Simulation summary

LDA run on In6AlP7 in I-4m2, (001) plane strained biaxially by +3% finished: hole mass (harmonic mean over directions) = 0.160 m_e, energy relative to the unstrained cell = 12.21 meV/atom, mean in-plane stress, positive in tension = 2.656 GPa
r2SCAN run on Ni3Sn-type Ti3In finished: formation energy = -0.19 eV per atom
PBE+U run on KFeGe3O8 in P-1 finished: lattice constant a = 7.717 Å, lattice constant b = 8.017 Å, lattice constant c = 8.524 Å
LDA run on SiSn in P6_3/mmc finished: density of states within about 0.2 eV of the Fermi level = 0.522 states/eV per atom, mean Fermi velocity = 10.53 10⁵ m/s, energy relative to the Pmm2 structure = 271.0 meV/atom
MS2 run on NbW2S6, ultrathin sheet, uniaxially strained by +2.4% along a shortest lattice vector finished: work function = 5.90 eV
PBEsol run on ZrS2 in Pca21 finished: formation energy = -1.55 eV per atom; vs measured: ZrS2 (trigonal, P-3m1): formation enthalpy -569 kJ/mol
PET-OMAD-S (machine-learned potential) run on AuAg2In2 in Aea2 (remark: without LO-TO splitting) finished: highest zone-center phonon = 181 cm⁻¹
PBEsol run on Cs2AgGaF6 in Fm-3m finished: calculated smallest direct gap = 2.501 eV
PBE run on titanium disulfide, ultrathin sheet finished: density of states within about 0.2 eV of the Fermi level = 0.149 states/eV per atom
PBE run on CdBe4Se5 in I-4m2 finished: elastic constant C13 = 48.70 GPa, elastic constant C33 = 115.1 GPa, elastic constant C44 = 44.92 GPa, Poisson's ratio (Hill average) = 0.258, longitudinal speed of sound in a polycrystal = 5.087 km/s, transverse speed of sound in a polycrystal = 2.903 km/s
PET-OMat-S (machine-learned potential) run on half-Heusler TaFeSb in F-43m, -1% biaxial strain in the (001) plane finished: energy relative to the unstrained cell = 4.084 meV/atom, mean in-plane stress, positive in tension = -3.745 GPa
mBJ run on ZnCl2 in R-3m (remark: doubtful) finished: hole mass (harmonic mean over directions) = 2.078 m_e
PBEsol run on BaPbZr2O6 in P4/mmm, +1.5% uniaxial strain along [110] finished: energy relative to the unstrained cell = 2.022 meV/atom, uniaxial stress, positive in tension = 3.181 GPa
LDA run on TiHf3Se2Te6 in P3m1 (remark: doubtful: it includes the strain energy of another functional's geometry) finished: formation energy = -0.74 eV per atom
r2SCAN run on sodium thioantimonate in I-43m, at 1 GPa finished: hole mass (harmonic mean over directions) = 0.948 m_e, melting point = 989.7 K; vs measured: Na3SbS4 (I-43m) at ambient pressure: melting point 894 K (DSC)
r2SCAN run on Lu2Ge2O5 in P-3m1, at 1.5 GPa finished: electron effective mass = 0.39 electron masses
PBEsol run on Heusler FeCo2Si, (001)-plane biaxial strain: +1%, cell clamped out of plane finished: magnetic moment = 1.33 μB per atom; vs measured: unstrained FeCo2Si (L2_1 Heusler, Fm-3m): saturation moment per atom 1.5 μB
rVV10 run on CoAgAl2 in P4/mmm (remark: without LO-TO splitting) finished: highest zone-center phonon = 341 cm⁻¹
r2SCAN+D3(BJ)-ATM run on Sr2TiSnO6 in Pmm2, at 2.5 GPa (remark: doubtful) finished: hole mass (harmonic mean over directions) = 1.120 m_e
PBE run on LiHgC12 in P6/mmm finished: formation energy = -0.12 eV per atom
PBE run on ZrTi2N3 in Immm, [010] axis strained uniaxially by -3% finished: volume = 10.4 Å³ per atom
r2SCAN run on Pb3PSb in Pmm2 finished: calculated band gap = 0.00 eV
PBE run on Sc2MnS4Cl2 in I4/mmm finished: lattice constant a = 7.130 Å, lattice constant c = 10.08 Å, density = 2.229 g/cm³, mean distance to the nearest neighbour = 2.392 Å, shortest distance from S to its first shell of neighbours = 2.289 Å, longest distance from S to its first shell of neighbours = 2.532 Å
r2SCAN run on Cd2SeTe in Pmn2_1, sheared by +6.75% between the [001] and [100] axes finished: mean distance to the nearest neighbour = 2.702 Å, shortest distance from Te to its first shell of neighbours = 2.808 Å, longest distance from Te to its first shell of neighbours = 2.834 Å
HSE06@PBE run on Sn3S4Se2, sheet finished: calculated band gap = 1.77 eV
SevenNet-l3i5 (machine-learned potential) run on Mn3Fe3Sn2 in P-6m2 (remark: without LO-TO splitting) finished: highest zone-center phonon = 272 cm⁻¹
PET-OMat-S (machine-learned potential) run on CdHgZnS3 in Imm2 finished: volume = 24.3 Å³ per atom
MACE-MPA-0 (machine-learned potential) run on α-ytterbium dihydride, [100] axis strained uniaxially by +2% finished: energy relative to the unstrained cell = 1.137 meV/atom, uniaxial stress, positive in tension = 1.597 GPa
LDA run on BaSrNb2O6 in P4/mmm (remark: doubtful: it includes the strain energy of another functional's geometry) finished: formation energy = -3.33 eV per atom
PBEsol run on K2O6BrCl in R3m, [1-100] axis strained uniaxially by +2.4% finished: volume = 16.9 Å³ per atom
HSE06@PBE run on CdPSe3, sheet finished: calculated band gap = 2.39 eV
PBEsol run on YScLa2O6 in P-3m1 finished: electron effective mass = 0.50 electron masses